crystal; symmetry; system; theory; remark; result; lab value
BrS23Ta12; P31m, trigonal; -; OFR2; -; density of states within about 0.4 eV of the Fermi energy 0.551 states/eV per atom; -
ordered Hf0.125Zr1.875S; P3m1, trigonal; -; DFT (LDA); -; density of states within about 0.4 eV of the Fermi energy 0.599 states/eV per atom; -
Yb2Au2Pb; P4/mbm; Sn substituting for Pb, 1 in 6; DFT-r2SCAN; doubtful: the average over energy may be far from the value at the Fermi level itself, and can even change the other way; density of states within about 0.4 eV of the Fermi energy 4.564 states/eV per atom; -
Nb5Si3 (niobium silicide); Fmmm, orthorhombic; Ir incorporated on the Si sublattice (IrSi) (10-fold site), on 1 of 12 sublattice sites; DFT-PBEsol; -; density of states within about 0.4 eV of the Fermi energy 0.472 states/eV per atom; -
intermetallic MnFe4Co2; R3m, rhombohedral; -; r2SCAN+rVV10; -; "density of states within about 0.4 eV of the Fermi energy 0.791 states/eV per atom; spin polarization P close to the Fermi level -60.46 %; maximum atom-resolved spin moment 3.399 μ_B"; -
L12 FePd3; -; -; DFT-r2SCAN; -; "density of states within about 0.4 eV of the Fermi energy 0.705 states/eV per atom; spin polarization P close to the Fermi level -46.14 %; maximum atom-resolved spin moment 3.578 μ_B; orbital moment of the most magnetic element 0.056 μ_B"; ordered moment 2.73 μB (ordered AuCu3 type, for Fe)
intermetallic TiW3; Fm-3m, cubic; neutral missing Ti atom (VTi), supercell size: 32 atoms; DFT-PBEsol; -; density of states within about 0.4 eV of the Fermi energy 0.755 states/eV per atom; -
B2 AlRu; Pm-3m, cubic; Hf incorporated on the Al sublattice (HfAl), on 1 of 16 sublattice sites; AM05; -; density of states within about 0.4 eV of the Fermi energy 0.754 states/eV per atom; -